Computed values

* In6PAs2Sb3 in Cm, +0.5% biaxial strain in the (100) plane: MACE-MPA-0 (machine-learned potential) strain energy 0.307 meV per atom, average in-plane stress (tensile positive) 0.366 GPa
* vacancy-ordered double perovskite rubidium hexachlorostannate: r²SCAN (remark: without LO-TO splitting) top zone-centre optical mode 309 1/cm; vs experiment: highest zone-centre phonon = 318 cm⁻¹ (at room temperature, by Raman spectroscopy, on small crystals)
* high-temperature tetragonal niobium oxide phosphate, [001]–[100] shear strain: +6.75%: GGA-PBE calculated band gap 3.3 eV
* BaPbCu4O4 (barium lead copper oxide) in I-4m2, tetragonal: MACE-MPA-0+D3(BJ) (machine-learned potential) lowest zone-centre optic mode frequency (negative when imaginary) -128.6 1/cm